Q: What does r2SCAN+rVV10 give for Tl3TaSe4 (I-43m)?
A: The modulus of rigidity (G) is 8 GPa and the elastic modulus (E) is 21 GPa.

Q: What does revTPSS give for FeCo4Al3 (Im-3m)?
A: The total magnetic moment per atom is 0.62 μB/atom.

Task: estimate the r²SCAN result for the (100) surface of CaAs2P (P-1).
Answer: surface energy γ 0.42 J m-2

Task: estimate the RPBE result for Al3Ru4Ti (No. 139) (remark: on (114)).
Answer: electrochemical double layer capacitance per unit area at the RPBE level 20.9 μF/cm² and zero-charge potential calculated with the RPBE functional -0.48 V

Task: estimate the r2SCAN+rVV10 result for BiSn2Li5 (No. 139).
Answer: average formation energy E_f for a vacancy set 0.74 eV

Q: What does r²SCAN give for Nb3Ta4 (No. 166)?
A: The formation enthalpy is 0.00 eV/atom.

Task: estimate the r²SCAN result for Ni2Ti4As3 (No. 38).
Answer: modulus of rigidity (G) 83 GPa and elastic modulus (E) 212 GPa

Task: estimate the r²SCAN result for a (20-1) slab of BeZr2Si (No. 11).
Answer: surface energy γ 2.12 J m-2

Q: What does r²SCAN give for B11 ZrAg (P4/nmm)?
A: The modulus of rigidity (G) is 51 GPa and the elastic modulus (E) is 133 GPa.

Q: What does r2SCAN+rVV10 give for Y2CH2 (No. 164)?
A: The total magnetic moment per atom is 0.00 μB/atom.

Q: What does r²SCAN give for a (24-1) slab of Hf4C3 (No. 15)?
A: The non-dissociative H2O adsorption energy with the r2SCAN functional is -0.88 eV.

Q: What does r²SCAN give for Mn2LuGe2 (No. 139)?
A: The site magnetic moment (max.) is 3.45 μ_B, the volume magnetization μ_0M is 0.00 T, the absolute value of the spin polarization at E_F is 0.00 % and the energy of the lowest non-ferromagnetic order relative to the ferromagnetic state is -35 meV per magnetic atom.
Experiment gives Mn2LuGe2 (I4/mmm) an ordered moment of 2.32 μB (polycrystal, for Mn, 2 K, neutron powder diffraction).